First-principles data

Calculations on MgCdZn2S4 (P-42m) ((001) biaxial strain, ε∥ = +2%, ε⊥ = 0) with PBEsol yield a calculated direct gap Eg,dir of 1.835 eV.
With PBEsol, we obtain for PdZnF4 (I-4) a calculated direct gap Eg,dir of 1.629 eV.
With PBEsol, we obtain for BeZn3S4 (P-43m) a calculated direct gap Eg,dir of 2.770 eV.
Calculations on BaSb2O6 (Pbam) with r2SCAN yield a calculated direct gap Eg,dir of 2.237 eV.
With HSE06, we obtain for CuBiSe2 (R3m) a calculated direct gap Eg,dir of 0.662 eV.
With DD-RSH-CAM, we obtain for RbBiSTe (R3m) a calculated direct gap Eg,dir of 2.170 eV.
With optB88-vdW, we obtain for YGaCO (R-3m) (at the lattice parameters of ScGaCO) a calculated direct gap Eg,dir of 1.629 eV.
Calculations on ScInS2 (P63/mmc) (-3% (0001) biaxial strain) with HSE06 yield a calculated direct gap Eg,dir of 2.138 eV, an energy relative to the unstrained structure of 14.75 meV atom⁻¹ and an avg. in-plane stress (+ = tension) of -3.662 GPa.
Calculations on CdHgTeSe (Cm) with B1WC yield a calculated direct gap Eg,dir of 0.522 eV.
Calculations on CsKH2Br4 (I422) (at the lattice parameters of CsKH2Cl4) with r2SCANh yield a calculated direct gap Eg,dir of 5.913 eV.
With HSE06, we obtain for Ba2Ta2O7 (Imma) (+2.4% shear strain between [001] and [010]) a calculated direct gap Eg,dir of 4.730 eV, an energy relative to the unstrained structure of 2.693 meV atom⁻¹ and a tangential stress of 2.437 GPa.
With HSE06, we obtain for PbHg2Zn2Se5 (I-4m2) a calculated direct gap Eg,dir of 1.272 eV.
With GW (G₀W₀@HSE06), we obtain for In3Ga2P2Sb3 (C2) (+1.6% (010) biaxial strain) a calculated direct gap Eg,dir of 0.822 eV.
Calculations on Sb2S2Se (R-3m) (3 GPa) with r2SCANh yield a calculated direct gap Eg,dir of 0.767 eV. Experiment gives Sb2S2Se (alloy, Pnma) a band gap of 1.42 eV (film, optical transmission).
With HSE06, we obtain for ordered Ba0.75Ca0.25Se (Cmmm) (at the lattice parameters of Ba3CaTe4) a calculated direct gap Eg,dir of 3.001 eV.
With HSE06, we obtain for ordered Si0.4375Ge0.5625 (P3m1) a calculated direct gap Eg,dir of 0.869 eV.
With GW (G₀W₀@HSE06), we obtain for RuAl2 (Fddd) (+0.75% uniaxial strain along [010]) a calculated direct gap Eg,dir of 1.686 eV.
Calculations on AlTe (R-3m) (+1.5% (0001) biaxial strain) with HSE06+D3(BJ) yield a calculated direct gap Eg,dir of 1.838 eV.
With r2SCAN0, we obtain for BiSeO (I4/mmm) ([001] axis strained uniaxially by -1%) a calculated direct gap Eg,dir of 2.148 eV.
Calculations on Ba4P2O (Cmce) (+1% biaxial strain in the (001) plane, other dimensions held) with optB88-vdW yield a calculated direct gap Eg,dir of 1.259 eV.
Calculations on GaAl3As2Sb2 (P3m1) (applied [0001]–[11-20] shear of +2.25%) with HISS+SOC yield a calculated direct gap Eg,dir of 0.516 eV, an energy relative to the unstrained structure of 1.358 meV atom⁻¹ and a tangential stress of 0.752 GPa.
With DD-r2SCANH, we obtain for Ga3AlP4 (P-4m2) a calculated direct gap Eg,dir of 2.361 eV.
With HSE06, we obtain for SnTaNbO6 (Cm) (+1% biaxial strain in the (001) plane) a calculated direct gap Eg,dir of 3.775 eV, an energy relative to the unstrained structure of 1.850 meV atom⁻¹ and an avg. in-plane stress (+ = tension) of 1.901 GPa.
Calculations on CdZn3Se2Te2 (Pm) with DD-r2SCANH yield a calculated direct gap Eg,dir of 1.806 eV.